{"formula": "Mg4NiCu", "sg": "I422", "xc": "DFT-PBEsol", "remark": "doubtful", "density of states within about 0.2 eV of the Fermi energy [states/eV per atom]": 0.507}
{"formula": "orthorhombic SrIn₄AgPd₂", "sg": "Immm", "xc": "DFT (LDA)", "density of states within about 0.2 eV of the Fermi energy [states/eV per atom]": 0.353}
{"formula": "D019 WCo₃", "case": "ε_biax = +3% in the (10-10) plane, all other strains zero", "xc": "DFT-HSE06", "remark": "doubtful: this method may have relaxed the cell to another structure than the given one", "density of states within about 0.2 eV of the Fermi energy [states/eV per atom]": 0.362, "DOS spin polarization near E_F [%]": 28.19, "largest atomic spin magnetic moment [μ_B]": 2.120, "E_strain [meV/atom]": -172.1, "half-trace of the in-plane stress tensor (compression negative) [GPa]": -10.10}
{"formula": "hexagonal YHfPt₄Ge₂", "sg": "P-6m2", "xc": "sX-LDA", "density of states within about 0.2 eV of the Fermi energy [states/eV per atom]": 0.232}
{"formula": "trigonal Ga₃NPSb", "sg": "P3m1", "xc": "TPSS", "density of states within about 0.2 eV of the Fermi energy [states/eV per atom]": 0.165}
{"formula": "L10 NiFe", "sg": "P4/mmm", "xc": "DFT-HSE06", "remark": "doubtful: it relaxed to a cell whose proportions differ from the given one's by over 8%", "density of states within about 0.2 eV of the Fermi energy [states/eV per atom]": 0.270, "DOS spin polarization near E_F [%]": -20.80, "largest atomic spin magnetic moment [μ_B]": 3.420, "measured": "NiFe (alloy, Fm-3m): ordered moment 2.6 μB (for Fe, neutron diffuse scattering)"}
{"formula": "BaGa3Mg", "sg": "I4mm", "xc": "HISS", "density of states within about 0.2 eV of the Fermi energy [states/eV per atom]": 0.269}
{"formula": "rhombohedral Sn₃CSi", "sg": "R3m", "xc": "DFT-PBEsol", "density of states within about 0.2 eV of the Fermi energy [states/eV per atom]": 0.235}